Calculations on HfZr5N6 (P-62m) (on the lattice of HfZr5O6) with SevenNet-0 (machine-learned potential) yield a polycrystalline shear modulus in the Voigt-Reuss-Hill approximation of 61.52 GPa, an aggregate Young's modulus Y (VRH) of 167.8 GPa, a second-order elastic constant C$_{11}$ of 250.4 GPa, a second-order elastic constant C$_{12}$ of 165.5 GPa, a second-order elastic constant C$_{13}$ of 157.3 GPa and a second-order elastic constant C$_{33}$ of 437.8 GPa. With OFR2, we obtain for tetragonal Ir$_{3}$Co (I4/mmm, #139) (+1% [001] uniaxial strain) a magnetic moment per atom of 0.41 Bohr magnetons per atom. Calculations on tetragonal Hf$_{2}$RuPdP$_{2}$ (P$\bar{4}$m2, #115) with RPA@r²SCAN yield a ΔH$_{f}$ of -0.77 eV per atom. With optB86b-vdW, we obtain for orthorhombic PtO$_{2}$F (C222$_{1}$, #20) (remark: doubtful: it includes the strain energy of another functional's geometry) a ΔH$_{f}$ of -0.44 eV per atom. With MGGAC, we obtain for MnCu5As (P4/mmm) a magnetic moment per atom of 0.62 Bohr magnetons per atom. Calculations on cubic Zn$_{4}$Se$_{3}$S (P$\bar{4}$3m, #215) with HSE06 yield a computed min. direct gap of 2.659 eV. Calculations on tetragonal GeSi$_{3}$ (P$\bar{4}$m2, #115) (lattice fixed to that of SnSi$_{3}$) with r2SCAN yield a computed min. direct gap of 1.039 eV. Experimentally, unstrained Ba3V2O8 (R-3m) has a band gap of 3.8 eV (powder, diffuse reflectance). With SCAN+rVV10, we obtain for gurimite (barium orthovanadate) (+2% equibiaxial strain in (0001), other strain components zero) a computed min. direct gap of 4.351 eV.